DFT results

revPBE+D3 run on SiS2-type beryllium bromide finished: atomic volume = 25.5 A^3/atom; vs experimental value: volume = 26.77 Å³/atom (diffraction)
GGA-PBE run on calcium metagermanate perovskite [Pnma] finished: atomic volume = 10.8 A^3/atom; vs experimental value: volume = 10.32 Å³/atom (diffraction)